[HSE] trigonal ordered Ga0.5Al0.5As0.5Sb0.5 [P3m1]: theoretical smallest direct gap = 0.898 eV
[r²SCAN] tetragonal Zr3CuZn2 [P4/mmm]: energy of formation = -0.24 eV/atom
[GGA-PBEsol] MgY3N [Pm-3m], -1.5% biaxial strain in the (001) plane: volume = 22.0 Å³/atom
[r2SCAN+SOC] rhombohedral SrMgAuGa [R3m]: density of states within about 0.2 eV of the Fermi level = 0.543 states/eV per atom
[MACE-MPA-0 (machine-learned potential)] tetragonal Ta4Cr3 [I4/mmm]: elastic constant C44 = 68.34 GPa, Poisson's ratio (Hill average) = 0.336, longitudinal speed of sound in a polycrystal = 5.148 km/s, transverse speed of sound in a polycrystal = 2.556 km/s, elastic Debye temperature = 343.1 K
[PET-OMAD-S (machine-learned potential)] tetragonal ScHf2Ir3 [P4/mmm]: volume = 16.8 Å³/atom
[PET-OMAD-S (machine-learned potential)] cubic MgTiIrGa [F-43m]: volume = 14.8 Å³/atom
[SCAN] trigonal Co2AlGe2 [P-3m1], -1% biaxial strain in the (0001) plane: density of states within about 0.2 eV of the Fermi level = 0.361 states/eV per atom
[GGA-PBEsol] tetragonal potassium selenate [I4/mmm]: energy of formation = -1.08 eV/atom; vs measured: K2SeO4 (Pnma): formation enthalpy = -1121.3 kJ/mol, or -1.6602 eV/atom (298.15 K, reaction calorimetry)
[PET-OMat-S (machine-learned potential)] tetragonal ordered LiBeP0.5Sb0.5 [P4mm] (remark: without LO-TO splitting): top optical phonon = 521 cm-1
[GGA-PBEsol] orthorhombic TaTi3Si4 [Pmm2]: energy of formation = -0.52 eV/atom
[r²SCAN] rhombohedral ScAgTe2 [R3m]: volume = 29.3 Å³/atom
[optB86b-vdW] K2ZnS2 [Ibam]: theoretical band gap = 2.62 eV; vs measured: band gap = 3.9 eV (powder, diffuse reflectance)
[GGA-PBEsol] tetragonal Ag2CuIn [P4/mmm]: bulk modulus = 112 GPa
[GGA-PBEsol] rhombohedral Rb2K2BeAsP [R3m], -2% uniaxial strain along [11-20] (remark: without LO-TO splitting): top optical phonon = 823 cm-1
[rVV10] tetragonal CaFAt [P4/nmm]: volume = 25.8 Å³/atom
[LDA] Ba4Tl3InBi2As2 [Cm] (remark: doubtful: it includes the strain energy of another functional's geometry): energy of mixing from Ba4Tl3InAs4 and Ba4Tl3InBi4 in the Cm structure = 14.88 meV/atom
[r2SCAN+D3(BJ)] tetragonal CsRbCdZrO4 [I-4] (remark: doubtful): hole mass (harmonic mean over directions) = 2.788 m_e
[GGA-PBEsol] SiGe3 [R3m], -1.5% biaxial strain in the (0001) plane: energy relative to the unstrained cell = 5.798 meV/atom, mean in-plane stress, positive in tension = -2.888 GPa
[PET-OMat-S (machine-learned potential)] trigonal ordered In0.25Ga0.75Sb0.75As0.25 [P3m1]: energy of formation = -0.13 eV/atom
[WC] zinc-blende cadmium selenide [F-43m], -1.5% biaxial strain in the (111) plane: energy relative to the unstrained cell = 3.324 meV/atom, mean in-plane stress, positive in tension = -1.260 GPa
[HSE06+D3(BJ)] rhombohedral La2SeF2Cl2 [R-3m], +2.4% uniaxial strain along [1-100]: lowest optical phonon at the zone centre (negative if imaginary) = 58.11 cm⁻¹
[PET-MAD-S 1.6 (machine-learned potential)] cubic Fr2LuAgBr6 [Fm-3m], -1.5% uniaxial strain along [110]: volume = 35.0 Å³/atom
[LDA] trigonal KPbTlBr6 [P312]: mean electron mass = 0.85 m_e
[HSE] trigonal Ru3IrNi2 [P3m1]: bulk modulus = 302 GPa
[GGA-PBEsol] orthorhombic red lead [Pbam], +1.5% uniaxial strain along [010]: energy relative to the unstrained cell = 0.905 meV/atom, uniaxial stress, positive in tension = 1.140 GPa
[GGA-PBEsol] rhombohedral ordered GeS0.2Se0.4Te0.4 [R3m] (remark: doubtful: the gap is so narrow that the bands may be crossed or inverted): theoretical band gap = 0.03 eV
[MACE-MPA-0 (machine-learned potential)] Al2Sn2SeS3 [Fmm2]: shear modulus (Hill average) = 18.27 GPa, Young's modulus (Hill average) = 46.16 GPa, highest zone-centre vibration of the computed cell = 448.1 cm⁻¹, energy of mixing from AlSnS2 and AlSnSe2 in the I4/mcm structure = 1.508 meV/atom, Poisson's ratio (Hill average) = 0.263, longitudinal speed of sound in a polycrystal = 3.799 km/s
[HSE] monoclinic Zn6S2Te3Se [Cm]: theoretical band gap = 1.38 eV
[GGA-PBEsol] orthorhombic AgPS [Pnma], +1.2% biaxial strain in the (001) plane (remark: without LO-TO splitting): top optical phonon = 497 cm-1
[GGA-PBEsol] monoclinic Na3EuBi2S6 [C2/m]: lattice constant a = 6.969 Å, lattice constant b = 12.07 Å, lattice constant c = 7.052 Å, density = 4.927 g/cm³, mean distance to the nearest neighbour = 2.825 Å, β of the conventional cell = 109.2 °
[SevenNet-l3i5 (machine-learned potential)] monoclinic Cd3In3P3Se2S [Cm], at 1.5 GPa: volume = 26.9 Å³/atom